Simulation summary

Task: estimate the GW (G0W0@r²SCAN) result for cubic BAs.
Answer: calculated Eg (direct) 4.29 eV, quasiparticle weight at the valence band maximum 0.81, Z_CBM 0.82, calculated band gap with SOC 2.00 eV and calculated SOC-corrected minimum direct gap 4.09 eV
When BAs (F-43m) is measured, the smallest direct gap is 4.12 eV (zinc blende, 300 K, spectroscopic ellipsometry) and the band gap is 1.82 eV (cubic (zinc blende), single crystal, 300 K, UV-visible absorption).

Task: estimate the HSE06 result for RhAt3 in C2/m.
Answer: calculated Eg (direct) 1.49 eV, calculated band gap with SOC 0.11 eV and calculated SOC-corrected minimum direct gap 0.50 eV

Task: estimate the HSE06 result for H2TeO4 in P2_1/c, No. 14.
Answer: calculated Eg (direct) 3.84 eV, calculated band gap with SOC 3.84 eV and calculated SOC-corrected minimum direct gap 3.84 eV

Task: estimate the HSE06 result for the rubidium barium rhodium hydride RbBaRhH6 in F-43m, No. 216.
Answer: calculated Eg (direct) 4.24 eV, calculated band gap with SOC 4.23 eV and calculated SOC-corrected minimum direct gap 4.24 eV

Task: estimate the HSE06 result for Sr(ClO4)2·9H2O in Cmcm, No. 63.
Answer: calculated Eg (direct) 7.54 eV and calculated band gap with SOC 7.52 eV

Q: What does GW (G0W0@r²SCAN) give for the cesium bismuth niobium oxide CsBiNb2O7 in Pmc2_1, No. 26?
A: The calculated Eg (direct) is 4.43 eV, the quasiparticle weight at the valence band maximum is 0.76, the Z_CBM is 0.79, the calculated band gap with SOC is 4.33 eV and the calculated SOC-corrected minimum direct gap is 4.43 eV.

Task: estimate the r²SCAN+rVV10 result for CsCu2IBrCl in P2_1/m, No. 11.
Answer: calculated Eg (direct) 2.39 eV and calculated band gap with SOC 2.36 eV

Q: What does r²SCAN+U give for the silver copper plutonium oxide Ag3Cu2PuO6 in C2/m, No. 12?
A: The calculated Eg (direct) is 0.96 eV and the calculated band gap with SOC is 0.72 eV.

Task: estimate the HSE06 result for C20H14Br4N6O6 in P-1, No. 2.
Answer: calculated Eg (direct) 3.01 eV and calculated band gap with SOC 2.98 eV

Task: estimate the HSE06 result for RbTlIrCl6 in P312.
Answer: calculated Eg (direct) 0.76 eV

Q: What does HSE06 give for the francium rubidium hydride Fr5Rb3H8 in R-3m, No. 166?
A: The calculated Eg (direct) is 2.85 eV, the calculated band gap with SOC is 2.76 eV and the calculated SOC-corrected minimum direct gap is 2.76 eV.

Task: estimate the HSE06 result for C13H13O5PW in P-1, No. 2.
Answer: calculated Eg (direct) 3.74 eV, calculated band gap with SOC 3.69 eV and calculated SOC-corrected minimum direct gap 3.69 eV

Task: estimate the HSE06 result for Co(H3PO4)2(H2PO4)2 in P-1, No. 2.
Answer: calculated Eg (direct) 5.03 eV

Q: What does r²SCAN give for the thallium copper zirconium fluoride TlCuZrF7 in Cmcm, No. 63?
A: The calculated Eg (direct) is 1.37 eV and the calculated band gap with SOC is 1.36 eV.

Q: What does r²SCAN give for NaMg4(AsO4)3 in I-42d, No. 122?
A: The calculated Eg (direct) is 4.48 eV.

Task: estimate the HSE06 result for the cesium rubidium selenide CsRbSe in Pnma, No. 62.
Answer: calculated Eg (direct) 2.95 eV and calculated band gap with SOC 2.90 eV